With r2SCAN+D4, we obtain for GeF₄ in I4̄3m a calculated E_g^dir of 6.80 eV.
With HSE06, we obtain for K₂Ba₂W₃O₁₂ in P1 a calculated E_g^dir of 6.08 eV.
Calculations on Ba4Se3Cl2 in R-3m with HSE06 yield a calculated E_g^dir of 3.56 eV.
With HSE06, we obtain for SrAl2O4 in I-4 a calculated E_g^dir of 6.09 eV. Measurements on SrAl2O4 (P21) find a band gap of 6.5 eV.
With HSE06, we obtain for RbKGa3 in I4/mmm a calculated E_g^dir of 0.72 eV.
Calculations on BiC₆F₃ in P3m1 with r2SCAN+rVV10 yield a calculated E_g^dir of 0.07 eV.
Calculations on RbAu₂Br₆Cl in Cc with HSE06 yield a calculated E_g^dir of 1.77 eV.
With HSE06, we obtain for rhombohedral CsPbF₃ a calculated E_g^dir of 4.77 eV, a crystal density of 5.78 g/cm3 and a decomposition energy ΔE_d (compound minus competing phases) of -15 meV per atom. Experiment gives CsPbF3 (Pm-3m) a density of 6 g/cm³.
With HSE06, we obtain for Li3AlP2 in P42/mcm a calculated E_g^dir of 2.34 eV, a crystal density of 1.86 g/cm3 and a decomposition energy ΔE_d (compound minus competing phases) of 10 meV per atom. In experiments on Li3AlP2 (Cmce), the band gap is 2.45 eV (powder, UV-Vis reflectance). In experiments on Li3AlP2 (orthorhombic), the density is 1.866 g/cm³ (calculated from X-ray cell).
With r2SCAN+U, we obtain for FeSc₂O₄ in I4₁/amd a calculated E_g^dir of 2.21 eV.
With PBE0, we obtain for cubic perovskite KCaF₃ a calculated E_g^dir of 9.23 eV, a crystal density of 2.58 g/cm3 and a decomposition energy ΔE_d (compound minus competing phases) of 26 meV per atom. Measurements on KCaF3 (Pnma) find a band gap of 10.86 eV and a density of 2.67 g/cm³ (single crystal, laser host, lightly Yb-doped).
With r2SCAN+U+rVV10, we obtain for Cs7Fe2Cl11 in C2/m a calculated E_g^dir of 2.79 eV.
Calculations on Li₃MnFe₃O₈ in R3̄m with r2SCAN+U yield a calculated E_g^dir of 1.99 eV.
Calculations on CdAl2Se4 in Pmm2 with HSE06 yield a calculated E_g^dir of 1.83 eV. As measured, CdAl2Se4 (I-4) has a band gap of 3.08 eV (13 K, optical energy gap).
With HSE06, we obtain for ZnInTe2Br in I-42d a calculated E_g^dir of 2.14 eV and a calculated band gap in the presence of spin-orbit coupling of 1.87 eV.
With PBE, we obtain for ScNb₃O₆ in P6₃22 a calculated E_g^dir of 1.13 eV.
With r2SCAN, we obtain for orthorhombic LaTaO₄ a calculated E_g^dir of 3.96 eV.
Calculations on LuOCl in R3̄m with HSE06 yield a calculated E_g^dir of 6.32 eV.
Calculations on LiMgAlF₆ in P312 with HSE06 yield a calculated E_g^dir of 10.07 eV and a crystal density of 2.97 g/cm3.
Calculations on Mg3V2O8 in R-3m with HSE06 yield a calculated E_g^dir of 5.00 eV. As measured, Mg3V2O8 (Cmce) has an optical gap of 3.85 eV (fundamental absorption boundary, optical absorption).
With r2SCANh, we obtain for CsLu₃O₅ in Cmcm a calculated E_g^dir of 4.70 eV, a crystal density of 8.75 g/cm3 and a decomposition energy ΔE_d (compound minus competing phases) of 121 meV per atom.
Calculations on CsCuSe in Cmcm with HSE06 yield a calculated E_g^dir of 2.91 eV.
With r2SCAN, we obtain for Li₃IrO₄ in Cmmm a calculated E_g^dir of 1.06 eV.
Calculations on Cs₂CdGeI₆ in R3m with HSE06 yield a calculated E_g^dir of 2.04 eV.
Calculations on Ag₄Zr₂Si₃O₁₂ in R3̄c with r2SCAN yield a calculated E_g^dir of 2.25 eV.
Calculations on IO₂ in Fdd2 with HSE06 yield a calculated E_g^dir of 3.28 eV.
With HSE06, we obtain for Rb₄OI₂ in I4/mmm a calculated E_g^dir of 1.99 eV.
Calculations on K₂LiCoBr₆ in Fm3̄m with HSE06 yield a calculated E_g^dir of 1.88 eV.
Calculations on Li₂MnReO₆ in R3̄ with r2SCAN yield a calculated E_g^dir of 0.51 eV.
With HSEsol, we obtain for CsPt2S3 in R-3m a calculated E_g^dir of 2.26 eV, a calculated band gap in the presence of spin-orbit coupling of 2.13 eV, a crystal density of 6.82 g/cm3 and a decomposition energy ΔE_d (compound minus competing phases) of -52 meV per atom.
Calculations on α-BaZr(PO4)2 in C2/m with HSE06 yield a calculated E_g^dir of 6.22 eV, a crystal density of 3.81 g/cm3 and a decomposition energy ΔE_d (compound minus competing phases) of -14 meV per atom.
Calculations on BaSr₂(PO₄)₂ in R3̄m with r2SCAN+rVV10 yield a calculated E_g^dir of 6.42 eV.